Mg₂STe (space group P3m1), -2.4% isotropic strain within the (112̄0) plane / PET-OMAD-S (machine-learned potential) / mean atomic volume 26.9 Å^3/atom
ZrTi₃N₄ (space group Cmmm), +1.6% isotropic strain within the (001) plane / GFN1-xTB (tight binding) / mean atomic volume 9.5 Å^3/atom
tetragonal PbTiO₃ (space group P4mm), uniaxially strained by -0.75% along [110] / PET-OMat-S+D3(BJ) (machine-learned potential) (remark: doubtful: it relaxed to a cell whose proportions differ from the given one's by over 8%) / mean atomic volume 13.0 Å^3/atom; vs experimental value: unstrained PbTiO3 (P4mm): volume = 12.63 Å³/atom (diffraction)
ReMoO₆ (space group Imma), at 4.5 GPa / CHGNet 0.3.0 (machine-learned potential) / mean atomic volume 13.7 Å^3/atom
Sr₃SnTi₂O₉ (space group P4/mmm) / PBE / mean atomic volume 12.8 Å^3/atom
SiGe (space group P3m1), -1% isotropic strain within the (101̄0) plane / Tersoff (force field) / mean atomic volume 21.0 Å^3/atom
In₂Ga₂SSe₃ (space group P3m1), -2% isotropic strain within the (0001) plane / PET-MAD-S 1.6+D3(BJ) (machine-learned potential) / mean atomic volume 25.2 Å^3/atom
PtPdSi (space group F4̄3m), uniaxially strained by -1.5% along [001] / PBE / mean atomic volume 15.8 Å^3/atom
Cd₂SeTe (space group P3m1), uniaxially strained by -3% along [11̄00] / AM05 / mean atomic volume 31.3 Å^3/atom
Li₂Fe₂PAs (space group P4mm), spin-unpolarized / PBE / mean atomic volume 14.0 Å^3/atom
HfCo₂Cu (space group P3m1) / MACE-MPA-0 (machine-learned potential) / mean atomic volume 13.9 Å^3/atom
NbP (space group I4₁md), -1.6% isotropic strain within the (100) plane / LDA / mean atomic volume 15.1 Å^3/atom
HgCd7S6Te2 (space group P3m1) / MACE-MPA-0+D3(BJ) (machine-learned potential) / mean atomic volume 27.7 Å^3/atom
ilmenite-type NaNbO3 (space group R-3), +1% uniaxial strain along [11-20] / PET-OMat-S (machine-learned potential) / mean atomic volume 13.6 Å^3/atom; vs experimental value: unstrained NaNbO3 (R-3): volume = 12.83 Å³/atom (diffraction)
HfMo₂ReS₈ (space group P3m1) / PBE+D3(BJ) / mean atomic volume 18.2 Å^3/atom
Al4P3As (space group Amm2), +1% biaxial strain in the (001) plane / PBE / mean atomic volume 21.7 Å^3/atom